Simulation summary

HSE06 predicts that TiSn3S7Se (R3m) (under uniaxial strain of +1% in the [0001] direction) has a computed band-gap energy of 1.29 eV.

r2SCAN predicts that SnSb3 (R-3m) has a computed band-gap energy of 0.00 eV.

HSE12s predicts that C26H12Cl4GaS14 (P21/m) has a computed band-gap energy of 0.00 eV.

HSE06 gives WInO4 (P-3m1) (-3% biaxial strain parallel to (10-10), zero out-of-plane strain) a computed band-gap energy of 4.61 eV.

r²SCAN0 gives GaAl2Bi3 (P3m1) (lattice fixed to that of GaAl2Sb3) a computed band-gap energy of 1.00 eV.

HSE06 predicts that Zn2HgSe2Te (Cm) has a computed band-gap energy of 1.29 eV.

HSE12s gives USb2 (Pnma) a computed band-gap energy of 0.00 eV. Measurements on USb2 (P4/nmm) find a band gap of 0 eV (a metal, no gap).

PBE0@PBE gives Ba3SrNb2O9 (P6_3/mmc) ((0001) biaxial strain, ε = +2%) a computed band-gap energy of 5.90 eV.

B1WC gives Cs2HfF6 (Fm-3m) a computed band-gap energy of 9.29 eV.

BEEF-vdW gives KNaPH (P3m1) (under uniaxial strain of +3% in the [11-20] direction) a computed band-gap energy of 0.97 eV.

GW (G0W0 from r²SCAN) gives CuBiW2O8 (P1) (under 5 GPa pressure) a computed band-gap energy of 1.69 eV. Measurements on CuBiW2O8 (P1) at ambient pressure find a band gap of 1.97 eV (powder, band-edge photoluminescence).

HSE06+D3(BJ) gives Sb6SeS5 (P1) (under 1 GPa pressure) a computed band-gap energy of 0.00 eV.

optB86b-vdW gives BaSr3Hf4O12 (Amm2) a computed band-gap energy of 3.97 eV.

rVV10 predicts that C12H4Br4O2 (P21/c) (at 6 GPa) has a computed band-gap energy of 0.63 eV.

HSE06 gives Rb4O8ICl3 (Imm2) a computed band-gap energy of 3.10 eV.

r2SCAN gives BaZrHf2O7 (C2) (lattice fixed to that of BaZrTi2O7) (remark: doubtful: two programs disagree under PBEsol) a computed band-gap energy of 4.51 eV.